Computed values

According to MACE-MPA-0 (machine-learned potential), As1 Nb2 P2 Ta1 (Cm, monoclinic) has a shear modulus (VRH average) of 113.1 GPa, a VRH Young's modulus of 286.9 GPa, a highest phonon frequency at q = 0 for the cell used in the calculation of 323.4 1/cm, a mixing energy relative to Nb₃AsP₂ and Ta₃AsP₂ in the Cm structure of 0.027 meV per atom, a Poisson's ratio (Voigt–Reuss–Hill average) of 0.269 and a vL (polycrystal) of 6.439 km/s.
According to PBEsol, MgCu2-type ZrV₂ has a near-Fermi-level density of states (DOS, window half-width ≈ 0.4 eV) of 1.701 states/eV per atom.
According to PBE+D3(BJ), a sheet of Mo2S2SeTe (Cm) (2 layers) (remark: doubtful) has a conduction-band effective mass of 1.13 m0.
According to PBE, a neutral N vacancy (site 5 of 6) in InGaAl4N6 (Cm) (36-atom cell, from the pure elements) has an E_f of 2.94 eV.
According to PBE+D3, a (101̄0)-oriented wurtzite zinc oxide surface (P6₃mc, hexagonal) (8.4 Å thick film) has a surface formation energy of 1.35 J/m².
In the lab, HfN (Fm-3m) shows a bulk modulus of 306 GPa (rock salt, from single-crystal elastic constants). According to PBEsol, rock-salt HfN (Fm-3m) has a bulk elastic modulus of 294 GPa.
At the LDA level, Ge1 Ni1 Pt1 Si1 (Pmc2₁, orthorhombic) shows a near-Fermi-level density of states (DOS, window half-width ≈ 0.2 eV) of 0.240 states/eV per atom.
At the r2SCAN level, a substitutional Ti atom (TiCr) in alpha-chromium (x_Ti = 12.5%) shows a near-Fermi-level density of states (DOS, window half-width ≈ 0.4 eV) of 0.630 states/eV per atom.
Measurements on Sb2Se3 (orthorhombic, Pbnm setting, Pnma) find an ionisation energy of 5.13 eV ((100) face, XPS valence band edge and secondary electron cut-off). At the r2SCAN+D3(BJ) level, a two-dimensional (2D) nanosheet of antimonselite (antimony selenide) (1-layer slab) shows a valence band maximum below the vacuum level of 5.36 eV.
Experiment gives PdHg (P4/mmm) a = 3.026, c = 3.702 Å (X-ray diffraction). At the r2SCAN level, potarite (PdHg) (P4/mmm, tetragonal) shows a cell parameter a of 3.056 Å and a lattice constant c of 3.782 Å.
At the r2SCAN+D3(BJ) level, a neutral S monovacancy (VS) in ordered MoS₀.₂₅SeTe₀.₇₅ (P3m1, trigonal) (calculated in a cell of 48 atoms) shows a computed HOMO-LUMO gap of 0.000 eV.
At the PBE level, the (10-10) surface of SiPb (P63mc) (7.7 Å film) shows a computed bandgap energy of 0.00 eV.
At the rVV10 level, a sheet of In2SeS (R3m) (4 layers) shows a hole effective mass (harmonic mean over directions) of 1.978 m0.
According to PBEsol, S replacing N (SN) (site 1 of 3) in ordered Hf₀.₂₅Ti₁.₇₅N (Amm2, orthorhombic) (sublattice concentration 1/8) has an energy of substitution of 1.82 eV.
According to LDA, the (110) surface of HfTaSi (Fmmm) (8.9 Å film) has a computed bandgap energy of 0.00 eV.
Measurements on SnF2 (monoclinic, C2/c) find a density of 4.8749 g/cm³ (single crystal, 293 K, buoyancy). At the PBEsol level, SnF₂ (stannous fluoride) (Fm3̄m, cubic) shows a cell parameter a of 5.796 Å, a theoretical density of 5.345 g/cm3, a mean nearest-neighbour distance of 2.510 Å and an average nearest-neighbor distance around Sn (CN = 8) of 2.510 Å.